Crystal  Symmetry  Case  Theory  Remark  Total magnetic moment per atom [μB/atom]  experimental value
CuSeO3  P-1  at 2 GPa  HSE03  not the ground state  0.20  CuSeO3 (Pnma) at ambient pressure: saturation moment per atom 0.16 μB (powder, SQUID magnetometry in 1 T)